Computed values

[HSE06@PBE] spinel Sn3N4 (Fd-3m): calculated band gap = 1.55 eV [measured: band gap 1.6 eV (powder, soft X-ray absorption and emission spectroscopy)]
[PBEsol+D3(BJ)] Ba-Sr-Au compound BaSrAu₁₀ (P6/mmm, hexagonal), +1.6% axial strain in the [0001] direction (remark: doubtful: it includes the strain energy of another functional's geometry): energy relative to the unstrained cell = 4.517 meV/atom